When PbZrO3 (Pbam) is measured, the density is 8.3 g/cm³. At the r2SCAN level, lead zirconate (PbZrO3) (P4mm, No. 99) shows a lattice parameter a of 4.138 Å, a unit-cell parameter c of 4.276 Å, a ρ_calc of 7.857 g/cm^3 and an average nearest-neighbor distance ⟨dNN⟩ of 2.140 Å.

Experimentally, MgLaTl (P-62m) has a = 7.813, c = 4.778 Å (diffraction). At the PBEsol level, MgLaTl (P-62m, No. 189) shows a lattice parameter a of 7.748 Å, a unit-cell parameter c of 4.785 Å, a ρ_calc of 7.361 g/cm^3, an average nearest-neighbor distance ⟨dNN⟩ of 3.103 Å, a shortest Mg nearest-neighbour distance of 2.997 Å and a largest Mg–ligand distance in the first coordination shell of 3.735 Å.

At the PBE level, Ti4Co5Ni (P4/mmm, No. 123) shows a lattice parameter a of 3.003 Å, a unit-cell parameter c of 14.11 Å, a ρ_calc of 7.108 g/cm^3 and an average nearest-neighbor distance ⟨dNN⟩ of 2.529 Å.

At the r2SCAN level, Sc2AlN3 (Immm, No. 71) (+3% equibiaxial strain in (001)) shows a lattice parameter a of 3.164 Å, a lattice parameter b of 4.579 Å, a unit-cell parameter c of 9.106 Å, a ρ_calc of 4.001 g/cm^3, an average nearest-neighbor distance ⟨dNN⟩ of 2.157 Å and a shortest N nearest-neighbour distance of 2.121 Å.

In the lab, Ir (Fm-3m) shows a = 3.84 Å and a density of 22.65 g/cm³ (fcc, 0 K). According to r2SCAN, fcc iridium (Fm-3m, No. 225) has a lattice parameter a of 3.853 Å, a ρ_calc of 22.31 g/cm^3, an average nearest-neighbor distance ⟨dNN⟩ of 2.725 Å, a shortest Ir nearest-neighbour distance of 2.725 Å and a largest Ir–ligand distance in the first coordination shell of 2.725 Å.

At the PBE level, TiWO5 (Pmn2_1, No. 31) (-1% strain applied along the [010] axis) shows a lattice parameter a of 3.805 Å, a lattice parameter b of 3.900 Å, a unit-cell parameter c of 12.69 Å, a ρ_calc of 5.498 g/cm^3, an average nearest-neighbor distance ⟨dNN⟩ of 1.810 Å and a shortest O nearest-neighbour distance of 1.693 Å.

According to PBEsol, Zr4WC5 (R-3m, No. 166) has a lattice parameter a of 3.249 Å, a unit-cell parameter c of 39.85 Å, a ρ_calc of 8.324 g/cm^3 and an average nearest-neighbor distance ⟨dNN⟩ of 2.283 Å.

According to PBE, Cd4SbB3O10 (Cm, No. 8) has a lattice parameter a of 8.060 Å, a lattice parameter b of 16.25 Å, a unit-cell parameter c of 3.579 Å, a ρ_calc of 5.501 g/cm^3, an average nearest-neighbor distance ⟨dNN⟩ of 1.656 Å and a β (conventional cell) of 100.3 degrees.

Measurements on Ni3Sb (Pmmn) find a = 4.301, b = 5.35, c = 4.526 Å (diffraction, on the paper's own axes). According to PBE, Ni3Sb (Pmmn, No. 59) has a lattice parameter a of 4.284 Å, a lattice parameter b of 5.332 Å, a unit-cell parameter c of 4.545 Å, a ρ_calc of 9.528 g/cm^3, an average nearest-neighbor distance ⟨dNN⟩ of 2.591 Å and a closest interatomic contact involving nickel of 2.585 Å.

According to PBEsol, LiInO2 (R-3m) has a lattice parameter a of 3.176 Å, a unit-cell parameter c of 14.96 Å, a ρ_calc of 5.865 g/cm^3 and an average nearest-neighbor distance ⟨dNN⟩ of 2.206 Å.

At the PBE level, PbZnSSe (P3m1, No. 156) (under an applied pressure of 2 GPa) shows a lattice parameter a of 4.052 Å, a unit-cell parameter c of 23.29 Å, a ρ_calc of 5.770 g/cm^3, an average nearest-neighbor distance ⟨dNN⟩ of 2.533 Å and an average Zn-site bond length (4 nearest neighbors) of 2.450 Å.

According to r²SCAN+rVV10, ZnCdPbO3 (P4mm) (at 6 GPa) has a lattice parameter a of 3.984 Å, a unit-cell parameter c of 10.58 Å, a ρ_calc of 8.561 g/cm^3, an average nearest-neighbor distance ⟨dNN⟩ of 2.140 Å, a shortest O nearest-neighbour distance of 2.031 Å and a largest O–ligand distance in the first coordination shell of 2.333 Å.

At the PBE level, FePtPdNi (Pmm2) (+1.2% biaxial strain in the (001) plane) shows a lattice parameter a of 3.802 Å, a lattice parameter b of 3.856 Å, a unit-cell parameter c of 11.27 Å, a ρ_calc of 12.55 g/cm^3, an average nearest-neighbor distance ⟨dNN⟩ of 2.639 Å and a shortest Ni nearest-neighbour distance of 2.568 Å.

According to rVV10, InGaSSe (P-6m2, No. 187) has a lattice parameter a of 3.877 Å, a unit-cell parameter c of 16.27 Å, a ρ_calc of 4.635 g/cm^3 and an average nearest-neighbor distance ⟨dNN⟩ of 2.545 Å.

According to PBEsol, MgCdZnO3 (Cm, No. 8) (+1% strain applied along the [001] axis) has a lattice parameter a of 11.08 Å, a lattice parameter b of 3.309 Å, a unit-cell parameter c of 4.769 Å, a ρ_calc of 5.258 g/cm^3, an average nearest-neighbor distance ⟨dNN⟩ of 2.006 Å and a shortest O nearest-neighbour distance of 1.964 Å.

According to r²SCAN+D3(BJ), W2V2S5Te3 (Cm, No. 8) (-1.2% equibiaxial strain in (100)) has a lattice parameter a of 25.97 Å, a lattice parameter b of 3.276 Å, a unit-cell parameter c of 5.666 Å, a ρ_calc of 7.041 g/cm^3, an average nearest-neighbor distance ⟨dNN⟩ of 2.433 Å and a shortest Te nearest-neighbour distance of 2.686 Å.

According to PBE+D3(BJ), Mo2S3Se (Pmn21) has a lattice parameter a of 3.179 Å, a lattice parameter b of 12.29 Å, a unit-cell parameter c of 5.501 Å, a ρ_calc of 5.672 g/cm^3, an average nearest-neighbor distance ⟨dNN⟩ of 2.419 Å and a shortest Mo nearest-neighbour distance of 2.391 Å.

According to PBEsol, Ba2Fe4P3Br3 (Amm2, No. 38) has a lattice parameter a of 5.175 Å, a lattice parameter b of 7.702 Å, a unit-cell parameter c of 13.30 Å, a ρ_calc of 5.206 g/cm^3, an average nearest-neighbor distance ⟨dNN⟩ of 2.463 Å and a shortest P nearest-neighbour distance of 2.225 Å.

According to PBEsol, TiNbAlC (P-6m2, No. 187) (-0.5% equibiaxial strain in (0001)) has a lattice parameter a of 3.035 Å, a unit-cell parameter c of 13.84 Å, a ρ_calc of 5.408 g/cm^3, an average nearest-neighbor distance ⟨dNN⟩ of 2.299 Å, a shortest Nb nearest-neighbour distance of 2.171 Å and a largest Nb–ligand distance in the first coordination shell of 2.171 Å.

As measured, Sn3N4 (Fd-3m) at ambient pressure has a = 9.014 Å (powder X-ray diffraction). As measured, Sn3N4 (γ, spinel, Fd-3m) at ambient pressure has a density of 7.42 g/cm³. According to r2SCAN, spinel tin nitride (under an applied pressure of 12 GPa) has a lattice parameter a of 8.879 Å, a ρ_calc of 7.823 g/cm^3, an average nearest-neighbor distance ⟨dNN⟩ of 2.080 Å, a shortest N nearest-neighbour distance of 2.053 Å, a largest N–ligand distance in the first coordination shell of 2.147 Å and a volume strain εV of -5.447 %.

In the lab, unstrained ZnO (zinc-blende, F-43m) shows a = 4.47 Å. In the lab, unstrained ZnO (zincite, P63mc) shows a density of 5.6 g/cm³. According to PBE, zinc oxide (ZnO) (F-43m, No. 216) (+0.8% strain applied along the [111] axis) has a lattice parameter a of 4.624 Å, a ρ_calc of 5.468 g/cm^3, an average nearest-neighbor distance ⟨dNN⟩ of 2.002 Å, a shortest Zn nearest-neighbour distance of 2.002 Å, a largest Zn–ligand distance in the first coordination shell of 2.004 Å and an average transverse strain of -0.230 %.

At the PBEsol level, Au4InSn (R3, No. 146) shows a lattice parameter a of 5.496 Å, a unit-cell parameter c of 13.34 Å, a ρ_calc of 14.57 g/cm^3 and an average nearest-neighbor distance ⟨dNN⟩ of 2.812 Å.

At the PBE level, SiGe (Cm) (-1.6% biaxial strain in the (001) plane) shows a lattice parameter a of 20.69 Å, a lattice parameter b of 3.908 Å, a unit-cell parameter c of 6.758 Å, a ρ_calc of 3.886 g/cm^3, an average nearest-neighbor distance ⟨dNN⟩ of 2.390 Å and a shortest Si nearest-neighbour distance of 2.359 Å.

Measurements on HfSiTe (P4/nmm) find a = 3.67, c = 9.73 Å (diffraction) and a density of 8.47 g/cm³ (calculated from lattice parameters). At the PBE+D3(BJ) level, hafnium silicon telluride (HfSiTe) (P4/nmm, No. 129) shows a lattice parameter a of 3.648 Å, a unit-cell parameter c of 9.360 Å, a ρ_calc of 8.912 g/cm^3 and an average nearest-neighbor distance ⟨dNN⟩ of 2.746 Å.

As measured, AlTaO4 (alumotantite, Pbcn) has a density of 7.47 g/cm³. According to PBE, aluminum tantalate (AlTaO4) (P-4m2, No. 115) has a lattice parameter a of 3.413 Å, a unit-cell parameter c of 5.201 Å, a ρ_calc of 7.452 g/cm^3, an average nearest-neighbor distance ⟨dNN⟩ of 1.919 Å and a closest interatomic contact involving aluminum of 1.920 Å.

At the PBE level, Ag11CuSn4 (Amm2, No. 38) (+0.8% equibiaxial strain in (001)) shows a lattice parameter a of 4.838 Å, a lattice parameter b of 12.13 Å, a unit-cell parameter c of 10.44 Å, a ρ_calc of 9.354 g/cm^3, an average nearest-neighbor distance ⟨dNN⟩ of 2.948 Å and a shortest Sn nearest-neighbour distance of 2.945 Å.

At the r2SCAN level, Sn4GeSi3 (Pmm2) (+1.2% biaxial strain in the (010) plane) shows a lattice parameter a of 4.293 Å, a lattice parameter b of 4.254 Å, a unit-cell parameter c of 12.25 Å, a ρ_calc of 4.690 g/cm^3, an average nearest-neighbor distance ⟨dNN⟩ of 2.586 Å and a shortest Sn nearest-neighbour distance of 2.609 Å.

According to PBEsol, Fe2CoPtNi4 (Pmm2, No. 25) (+1.5% strain applied along the [010] axis) has a lattice parameter a of 3.545 Å, a lattice parameter b of 3.660 Å, a unit-cell parameter c of 6.983 Å, a ρ_calc of 11.00 g/cm^3, an average nearest-neighbor distance ⟨dNN⟩ of 2.458 Å and a shortest Pt nearest-neighbour distance of 2.542 Å.

At the PBEsol level, W5Ge4Si6 (Cm) (+1% biaxial strain in the (001) plane) shows a lattice parameter a of 12.70 Å, a lattice parameter b of 3.278 Å, a unit-cell parameter c of 10.23 Å, a ρ_calc of 10.75 g/cm^3, an average nearest-neighbor distance ⟨dNN⟩ of 2.614 Å and a shortest Ge nearest-neighbour distance of 2.610 Å.

At the PBE level, Ge3Si7 (Cm) (+2.4% uniaxial strain along [100]) shows a lattice parameter a of 20.90 Å, a lattice parameter b of 3.925 Å, a unit-cell parameter c of 5.519 Å, a ρ_calc of 3.164 g/cm^3, an average nearest-neighbor distance ⟨dNN⟩ of 2.400 Å and a shortest Si nearest-neighbour distance of 2.381 Å.

According to PBEsol, GaAlNP (P3m1, No. 156) has a lattice parameter a of 3.500 Å, a unit-cell parameter c of 5.817 Å, a ρ_calc of 3.812 g/cm^3, an average nearest-neighbor distance ⟨dNN⟩ of 2.035 Å, a shortest Al nearest-neighbour distance of 1.887 Å and a largest Al–ligand distance in the first coordination shell of 1.887 Å.

At the PBE+U level, CsBa2V3O10 (P4/mmm, No. 123) shows a lattice parameter a of 3.801 Å and a unit-cell parameter c of 16.05 Å.